DFT results

1. Mo3PtS7Te (Pm), +1.2% uniaxial strain along [100]: r2SCAN+D3(BJ) lattice constant a 5.718 Å, lattice constant b 3.305 Å, lattice constant c 12.73 Å, density 5.794 g/cm³, mean distance to the nearest neighbour 2.406 Å, shortest distance from Te to its first shell of neighbours 2.716 Å
2. Mn7Co (Fm-3m, #225): HSE (remark: not the ground state; doubtful) density of states within about 0.2 eV of the Fermi level 0.759 states/eV per atom, shear modulus (Hill average) 156.3 GPa, Young's modulus (Hill average) 400.8 GPa, elastic constant C11 422.3 GPa, elastic constant C12 247.9 GPa, elastic constant C44 230.9 GPa
3. Al3ReZr3Si2 (P-62m, #189), +3% uniaxial deformation along [0001]: r²SCAN volume 17.5 Å³/atom
4. GaIn3TeS3 (Pm, #6), (001) in-plane biaxial strain of +1%, no out-of-plane cell relaxation: r²SCAN energy relative to the unstrained cell 0.695 meV/atom, mean in-plane stress, positive in tension 0.510 GPa
5. CoVGe2 (P4/nmm, #129), ε_biax = -1% in the (001) plane: r²SCAN lattice constant a 3.594 Å, lattice constant c 8.226 Å, density 7.974 g/cm³, mean distance to the nearest neighbour 2.452 Å, shortest distance from Co to its first shell of neighbours 2.315 Å, longest distance from Co to its first shell of neighbours 2.804 Å
6. C7H4BrNSe (P21, #4): DFT-LDA (remark: doubtful: it includes the strain energy of another functional's geometry) formation energy 0.10 eV/atom
7. Bi2NiRuTi2 (I-42d, #122), ε_biax = +1.6% in the (001) plane: GGA-PBEsol (remark: doubtful: the gap is so narrow that the bands may be inverted) mean electron effective mass 0.94 m_e
8. InVTiC (P63mc, #186): HSE volume 14.0 Å³/atom
9. Sn2Ge3Se5 (Immm, #71), ε_biax = +3% in the (001) plane: vdW-DF2 (remark: doubtful: the gap is so narrow that the bands may be crossed or inverted) theoretical band gap 0.13 eV; vs experiment: Sn0.40Ge0.60Se (Pnma): band gap = 1.05 eV (nanostructure, diffuse reflectance)
10. NiPt9Mg2 (P4/mmm, #123): GGA-PBEsol lowest optical phonon at the zone centre (negative if imaginary) 59.84 cm⁻¹
11. SnVO4 (I41md, #109), AFM ↑↓↑↓: PBEsol+U largest spin moment on one atom 0.960 μB, energy relative to the parallel start 1.666 meV per V atom
12. MgReS4 (Cmmm): PET-OMat-S (machine-learned potential) volume 20.6 Å³/atom
13. magnesium orthotitanate (Mg2TiO4) (I-42d, #122): GGA-PBEsol static dielectric constant 8.6; vs experiment: Mg2TiO4 (Fd-3m): static permittivity = 14.4 (ceramic, microwave frequency)
14. AuCsSe2 (P4/mbm, #127): GGA-PBEsol volume 31.6 Å³/atom
15. C4H3F2N (Pbca, #61), at 2 GPa: rVV10 theoretical smallest direct gap 2.985 eV
16. Al3Np (Pm-3m, #221), uniaxial strain ∥ [110]: +4.5%, transverse dimensions constant: GGA-PBEsol (remark: not the ground state) net magnetic moment 0.98 μB/atom
17. AuSn2Sb3 (Cm), Imm2 order: GGA-PBEsol density of states within about 0.4 eV of the Fermi level 0.212 states/eV per atom, energy relative to the Cc order 2.733 meV/atom
18. 1T-SnSe2 (P-3m1): r2SCAN+D3(BJ) lowest optical phonon at the zone centre (negative if imaginary) 123.0 cm⁻¹
19. zirconium trisulfide (ZrS3) (Cmcm, #63), at 4.5 GPa: TPSS (remark: doubtful) hole mass (harmonic mean over directions) 1.490 m_e; vs experiment: ZrS3 (P21/m) at ambient pressure: hole mass = 0.49 m_e (along a, nano-ARPES)
20. LaBaNO (R3m, #160), ε_biax = -2.4% in the (0001) plane: HSE mean electron effective mass 0.54 m_e
21. V3TaO8 (R-3, #148): MACE-MPA-0 (machine-learned potential) (remark: doubtful: it relaxed to a cell whose proportions differ from the given one's by over 8%; without LO-TO splitting) highest zone-center phonon frequency 638 cm-1
22. triiron silicide (Fe3Si) (Fm-3m, #225): r2SCAN+SOC density of states within about 0.2 eV of the Fermi level 0.732 states/eV per atom, largest spin moment on one atom 2.605 μB, largest orbital moment on one atom, in size 0.049 μB; vs experiment: ordered moment = 1.35 μB (DO3 ordered, for Fe, polarized neutron diffraction)
23. methylammonium hexafluorosilicate (C2H12F6N2Si) (C2/c, #15): DD-RSH-CAM theoretical band gap 13.73 eV
24. Pb2CuWO6 (C2/m): GGA-PBEsol volume 12.9 Å³/atom
25. Li5HF4 (R-3m, #166): SG4 hole mass (harmonic mean over directions) 1.475 m_e, shear modulus (Hill average) 49.34 GPa, Young's modulus (Hill average) 116.8 GPa, elastic constant C11 133.8 GPa, elastic constant C12 29.61 GPa
26. double perovskite Ba2LiO6I: BEEF-vdW Poisson's ratio (Hill average) 0.270, longitudinal speed of sound in a polycrystal 4.736 km/s, transverse speed of sound in a polycrystal 2.659 km/s, elastic Debye temperature 363.5 K
27. zirconium(IV) sulfide (ZrS2) (P63mc, #186): r2SCAN+D3(BJ) theoretical smallest direct gap 1.824 eV
28. SbAlO3 (R3m, #160): GGA-PBEsol volume 11.2 Å³/atom
29. LuBa2O3F (P4/nmm, #129): GGA-PBEsol volume 17.7 Å³/atom
30. Ge2Ga2S5 (P-3m1), -3.6% biaxial strain in the (0001) plane, other dimensions held: HSE theoretical band gap 0.00 eV
31. W2MoSe6 (P-6m2), -0.75% biaxial strain in the (0001) plane: HSE06+D3 strain normal to the (0001) plane 0.252 %
32. Sc4Sb3Se (Cmmm, #65): HSE density of states within about 0.2 eV of the Fermi level 0.238 states/eV per atom